Computed values

- orthorhombic AgCu<sub>3</sub>Cs<sub>4</sub> [Pmm2], (001) biaxial strain, ε<sub>∥</sub> = +2%, ε<sub>⊥</sub> = 0: r²SCAN+D3(BJ)-ATM calculated band gap 0.0 eV
- trigonal Mg<sub>2</sub>CaSb<sub>2</sub> [P-3m1], +0.5% axial strain in the [11-20] direction: PET-OMat-S (machine-learned potential) mean lattice thermal conductivity at 300 K 4.295 W/(m K), lattice thermal conductivity across the c axis at 300 K 4.375 W/(m K), lattice thermal conductivity along the c axis at 300 K 4.136 W/(m K), mean lattice thermal conductivity at 300 K with a single isotope of each element 4.336 W/(m K) [expt.: unstrained Mg2CaSb2 (P-3m1): thermal conductivity = 4.55 W/(m K) (polycrystal, 295 K, laser flash)]